Computed values

When dhcp Co in P63/mmc is calculated with r2SCAN, the magnetic moment is 1.75 μB per atom. Measurements on Co (phase not stated) find a saturation moment per atom of 1.72 μB (at absolute zero).
We ran LDA on a sheet of 2H-NbS₂ (5 layers) and found that its density of states within about 0.2 eV of the Fermi level is 0.863 states/eV per atom.
We ran PBE on FeB-type HfSi(100) in #62 (13.8 Å film) and found that its mean distance to the nearest neighbour is 2.573 Å, its distance between the film's outermost nuclei is 12.17 Å and its shortest distance between two atoms is 2.443 Å.
We ran optB88-vdW on triclinic Ta₂NbW₃C₅ in #1 and found that its formation energy is -0.33 eV per atom.
When the N(C) defect in a sheet of C (1 in 32) is calculated with HSE06 (remark: doubtful), the net spin moment of the cell is 0.500 μB and the largest spin moment on one atom is 0.046 μB.
We ran PBEsol+D3 on cubic In₃GaP₄ in #215 and found that its formation energy is -0.25 eV per atom.
When cubic NaTl(110) in #221 (8.1 Å film) is calculated with vdW-DF2, the work function is 2.92 eV.
When monoclinic V₂TaMoC₄(010) in #12 (6.0 Å film) is calculated with PET-OMAD-S (machine-learned potential), the surface energy is 2.97 J/m².
When the (100) surface of Ni2GaAs in Pmn21 (5.2 Å film) is calculated with LDA, the work function is 4.85 eV.
We ran PBE on Zr substituting for Sc in ScCo2 in Fd-3m (25% Zr) and found that its density of states within about 0.4 eV of the Fermi level is 1.220 states/eV per atom, its spin polarisation near the Fermi level is -40.05 %, its net spin moment of the cell is 6.319 μB and its largest spin moment on one atom is 0.992 μB.
When tetragonal In₂AlAs₃(100) in #119 (4.2 Å film) is calculated with optB88-vdW (remark: doubtful: it includes the strain energy of another functional's geometry), the surface energy is 0.60 J/m².
We ran PBEsol on LuNi2B2C in I4/mmm and found that its lattice constant a is 3.431 Å and its lattice constant c is 10.47 Å. When it is measured, a = 3.464, c = 10.631 Å (diffraction).